[r2SCAN] calcium-intercalated graphite (CaC6): highest phonon frequency = 1490 cm-1, mean phonon frequency = 747 cm-1, Debye temperature of the mean phonon frequency = 1433 K, widest phonon gap = 0 cm-1, zero point energy = 138.9 meV/atom, isochoric specific heat at 298 K = 0.734 J/(g K); vs experimental value: Debye temperature 598 K (calorimetric, relaxation calorimetry)